{"formula": "monoclinic ordered LuTa0.5Nb0.5Se4", "sg": "C2", "xc": "HSE06", "cell volume per atom [Å3/atom]": 24}
{"formula": "NbRu", "sg": "Cmmm", "xc": "PBEsol", "cell volume per atom [Å3/atom]": 15, "expt.": "NbRu (P4/mmm): volume 15.88 Å³/atom (diffraction)"}
{"formula": "NiIn2", "sg": "I4/mcm", "xc": "PET-OMat-S (machine-learned potential)", "cell volume per atom [Å3/atom]": 19}
{"formula": "Pd", "case": "ε_biax = -0.75% in the (111) plane", "xc": "PBEsol", "cell volume per atom [Å3/atom]": 14, "expt.": "unstrained Pd (Fm-3m): volume 14.71 Å³/atom (diffraction)"}
{"formula": "tetragonal intermetallic Ti2PtPd", "sg": "P4/mmm", "xc": "r²SCAN", "cell volume per atom [Å3/atom]": 15}
{"formula": "trigonal AlSCl", "sg": "P3m1", "xc": "CHGNet 0.3.0+D3(BJ) (machine-learned potential)", "cell volume per atom [Å3/atom]": 23}
{"formula": "W3N2", "sg": "R-3m", "xc": "r²SCAN", "cell volume per atom [Å3/atom]": 11}
{"formula": "cubic ordered PdAl0.75In1.25", "sg": "P-43m", "xc": "r²SCAN", "cell volume per atom [Å3/atom]": 20}
{"formula": "orthorhombic lanthanum ruthenium rhodium boride (LaRu2RhB2)", "sg": "Cmmm", "xc": "PET-OMat-S (machine-learned potential)", "cell volume per atom [Å3/atom]": 14}
{"formula": "monoclinic ordered CdSe0.5S0.25Te0.25", "sg": "Pm", "xc": "mBEEF", "cell volume per atom [Å3/atom]": 30}
{"formula": "rhombohedral potassium lanthanum sulfide (KLaS2)", "sg": "R-3m", "case": "-3% strain applied along the [1-100] axis", "xc": "PBEsol+D3", "cell volume per atom [Å3/atom]": 28, "expt.": "unstrained KLaS2 (R-3m): volume 28.79 Å³/atom (300 K, diffraction)"}
{"formula": "rhombohedral CB4Cl6O", "sg": "R3m", "xc": "rev-vdW-DF2", "cell volume per atom [Å3/atom]": 21, "expt.": "volume 22.69 Å³/atom (292 K, diffraction)"}
{"formula": "orthorhombic niobium molybdenum sulfide (NbMoS4)", "sg": "Amm2", "xc": "GFN1-xTB (tight binding)", "remark": "doubtful: it relaxed to a cell whose proportions differ from the given one's by over 8%", "cell volume per atom [Å3/atom]": 17}
{"formula": "rhombohedral ordered In0.25Ga0.5Al0.25As", "sg": "R3m", "xc": "PET-MAD-S 1.6 (machine-learned potential)", "cell volume per atom [Å3/atom]": 24}
{"formula": "orthorhombic tungsten silicide (WSi2)", "sg": "Fmmm", "xc": "r2SCAN+SOC", "cell volume per atom [Å3/atom]": 13, "expt.": "WSi2 (I4/mmm): volume 13.48 Å³/atom (diffraction)"}
{"formula": "trigonal ordered Cd0.5Hg0.5S", "sg": "P3m1", "xc": "HSE06", "cell volume per atom [Å3/atom]": 26}